First-principles data

Q: What does MACE-MPA-0 (machine-learned potential) give for C7 Nb1 Si6 in R3m?
A: The Hill-averaged shear modulus G_H is 127.5 GPa, the aggregate Young's modulus Y (VRH) is 316.7 GPa, the elastic modulus C11 is 402.8 GPa, the elastic modulus C12 is 112.6 GPa, the elastic modulus C13 is 92.85 GPa and the elastic modulus C33 is 436.6 GPa.

Q: What does B3LYP give for strontium titanium trioxide (SrTiO3) in R3m?
A: The calculated widest band gap in the vicinity of the Fermi level is 3.721 eV and the calculated energy separation between the highest filled and lowest empty states is 3.721 eV.
As measured, SrTiO3 (cubic perovskite, Pm-3m) has a band gap of 3.2 eV.

Task: estimate the MS2 result for Al1 In1 O3 in R3c (remark: doubtful: it includes the strain energy of another functional's geometry).
Answer: E_form -2.32 eV/atom

Task: estimate the PBE result for the (110) face of Pb2 Se3 Sn4 Te3 in P2/m (7.6 Å film) (remark: doubtful: it includes the strain energy of another functional's geometry).
Answer: surface energy γ 0.26 J/m²

Task: estimate the PBEsol result for the (100) surface of OsS2 in Pnnm (13.5 Å film).
Answer: surface energy γ 2.35 J/m²

Task: estimate the PBEsol result for a (001) film of CaO (about 14 Å thick, with Mg for the outermost Ca).
Answer: ionization potential 5.58 eV

Q: What does LDA give for a two-dimensional crystal of monoclinic molybdenum(IV) telluride (2 layers)?
A: The work function is 4.72 eV.
Experiment gives MoTe2 (1T' (monoclinic), P21/m) a work function of 4.5 eV (film, UPS).

Task: estimate the rev-vdW-DF2 result for a two-dimensional crystal of 1T-platinum(IV) selenide (1 layer).
Answer: E_form -0.27 eV/atom

Task: estimate the r²SCAN result for C2 Mo1 Si1 in P63mc.
Answer: volume 11.6 Å³/atom

Q: What does LDA give for the (110) face of elemental tantalum (Ta) in Im-3m (9.3 Å film)?
A: The DOS within ~0.2 eV of E_F is 1.278 states/eV per atom.

Q: What does r²SCAN give for hafnium trialuminide (HfAl3) in Fmmm?
A: The a is 5.620 angstrom, the b-axis length is 5.621 angstrom, the density is 6.401 g/cc, the ⟨d_NN⟩ is 2.811 angstrom and the average bond length from Hf to its 12 closest atoms is 2.880 angstrom.
In the lab, HfAl3 (I4/mmm) shows a density of 6.31 g/cm³ (X-ray).

Q: What does revPBE+D3(BJ) give for the (10-10) face of Br5 Mg4 P1 in P-62m (20.4 Å film)?
A: The calculated minimum direct band gap is 2.600 eV.